La₈Ti₇Sb₈SiO₄₈ (space group P312, no. 149) was studied in HSE06, where its calculated fundamental gap including spin–orbit effects equals 4.76 eV, its mass per unit volume equals 5.53 g cm⁻³ and its energy above the convex hull of competing phases equals 7 meV per atom.
SrPb₃S₄ (space group Cmmm, no. 65) was studied in r2SCAN+rVV10, where its net magnetization equals 0.00 Bohr magnetons per atom.
Within the study of a defect (r2SCAN, against HSE06's band edges), a Ti dopant on a Si site in 6H-silicon carbide (space group P6₃mc, no. 186) is found to have an E_f(defect) at EF = (EV + EC)/2 for the most favorable chemical potentials of 2.45 eV.
Zn₂FeTi₂Sb(PO₄)₆ (space group P1, no. 1) was studied in r2SCANh, where its Eg (r2SCANh) equals 0.50 eV and its offset of the lowest direct bandgap above the fundamental bandgap with the r2SCANh hybrid functional equals 0.00 eV.
Within r2SCAN, beta-beryllia is found to have a mass per unit volume of 2.91 g cm⁻³, an energy above the convex hull of competing phases of 15 meV per atom and an E_coh of 6.26 eV atom⁻¹. In experiments on BeO (P42/mnm), the density is 2.69 g/cm³ (beta, tetragonal). In experiments on BeO (P63mc), the cohesive energy is 1183.1 kJ/mol, or 6.131 eV per atom (298 K, enthalpy of atomisation at 298.15 K).
chalcopyrite zinc silicon phosphide was studied in HSE06+D3, where its calculated direct band gap equals 1.91 eV, its mass per unit volume equals 3.50 g cm⁻³ and its energy above the convex hull of competing phases equals -148 meV per atom. As measured, it has a smallest direct gap of 2.96 eV (chalcopyrite, 298 K, at Gamma) and a density of 3.39 g/cm³ (X-ray).
Within r2SCAN, spinel Y₂CdSe₄ (space group Fd3̄m, no. 227) is found to have a bulk modulus B0 of 57 GPa.
The (0 0 1) face of CuMg₂V₂O₈ (space group P2₁/c, no. 14) was studied in r2SCAN+U, where its surface energy σ equals 0.97 J/m².
The (01-11) surface of Nb2C (space group P-3m1) (slab: large) was studied in RPBE, where its RPBE adsorption energy of O equals -2.81 eV.
Within r2SCAN, Nb₃SnH (space group Ama2, no. 40) is found to have a net magnetization of 0.00 Bohr magnetons per atom.
Within r2SCAN, alpha-gallium orthophosphate is found to have a volume of 12.8 Å³ per atom. Measurements on GaPO4 (P3121) find a volume of 12.74 Å³/atom (293 K, diffraction).
Within r2SCAN, against HSE06's band edges, an Ag dopant on a Be site in ZnBeS₂ (space group R3m, no. 160) is found to have an acceptor transition level relative to the valence band maximum of 0.93 eV and a trap depth of the deepest defect level, relative to the nearest band edge of 0.93 eV.
The (310) surface of RuO4 (space group P-43n) was studied in r2SCAN, where its surface energy σ equals 0.07 J/m².
Within r2SCAN+rVV10, the (2 1 0) face of CdZn₃Se₄ (space group Pmn2₁, no. 31) is found to have a surface energy σ of 0.48 J/m².
Within r2SCAN, B19 VPt (space group Pmma, no. 51) is found to have a net magnetization of 0.00 Bohr magnetons per atom.
Within r2SCAN, Tm₂AlSi₂ (space group Immm, no. 71) is found to have a ΔE for the lowest-energy site swap of two unlike atoms of 1.22 eV.
Ni6Zn5Al (space group P2/m) was studied in r2SCAN, where its mass per unit volume equals 8.43 g cm⁻³, its energy above the convex hull of competing phases equals 0 meV per atom, its E_coh equals 3.56 eV atom⁻¹ and its density of states at the Fermi level equals 0.29 per eV per atom.
The (0 0 1) face of monoclinic rubidium tantalate (space group C2/m, no. 12) was studied in r2SCAN, where its ionisation energy equals 4.48 eV.
Within r2SCAN+rVV10, 2H-molybdenum disulphide (space group P6₃/mmc, no. 194) is found to have a S vacancy formation energy E_vac at the surface of 3.18 eV.
Within r2SCAN, the (111) surface of NiRuGa2 (space group P4/mmm) is found to have a r2SCAN-calculated energy of nondissociative adsorption of H₂S of -0.86 eV.
Within RPBE, Pt₂Cu₇ (space group Fmmm, no. 69) (remark: +0.61 eV on another face) is found to have a RPBE adsorption energy of O of 1.278 eV.
Within r2SCAN, GdGaGe (space group P3m1, no. 156) is found to have a mass per unit volume of 7.75 g cm⁻³, an energy above the convex hull of competing phases of -8 meV per atom, an E_coh of 4.31 eV atom⁻¹ and a density of states at the Fermi level of 0.16 per eV per atom.
Within HSE06 with spin-orbit coupling, Ca₅Bi₃O (space group I4/mcm, no. 140) is found to have a HSE06 band gap reduction due to spin-orbit coupling of 0.00 eV.
The (10-14) surface of ZrTiN2 (space group R-3m) was studied in the study of adsorption in HSE06+D4 (starting from r2SCAN's structures), where its ΔE_H* (HSE06+D4) equals -0.22 eV, its ΔE_S* (HSE06+D4) equals -1.71 eV and its hydrogen adsorption energy minus sulfur adsorption energy using HSE06 with the D4 dispersion correction equals 1.49 eV.
Within HSE06, In₂Se₅ (space group C2, no. 5) is found to have a calculated direct band gap of 2.00 eV and a calculated fundamental gap including spin–orbit effects of 1.93 eV.
The (1 1 1) face of perovskite-type YRh₃B (space group Pm3̄m, no. 221) was studied in r2SCAN, where its surface energy σ equals 2.22 J/m².
Within G0W0 from r2SCAN, ZnSb₄(NH₃)₆S₇ (space group P1̄, no. 2) (atoms: as cut) is found to have a quasi-particle gap from single-shot GW of 2.92 eV.
LaAlH₆ (space group R3̄m, no. 166) was studied in HSE06, where its volume equals 9.6 Å³ per atom.
Within r2SCAN+D3, AsTeSe₄ (space group C2/m, no. 12) is found to have a mass per unit volume of 5.76 g cm⁻³, an energy above the convex hull of competing phases of 70 meV per atom and a density of states at the Fermi level of 0.45 per eV per atom.
Within a learned potential (on structures that it relaxed and DFT didn't), MgMnO3 (space group R-3) (ion: Cu, by: interstitial, directions: 1) is found to have a MLIP migration barrier of interstitial Cu along the lowest-energy path of 2.46 eV.
Within r2SCAN, PtCu₅Al₂ (space group Pbam, no. 55) is found to have a rigidity modulus of 53 GPa and a Young's modulus (Y) of 144 GPa.
Within r2SCAN+rVV10, Cu₂ZnSnTe₃S (space group Cm, no. 8) is found to have a net magnetization of 0.00 Bohr magnetons per atom.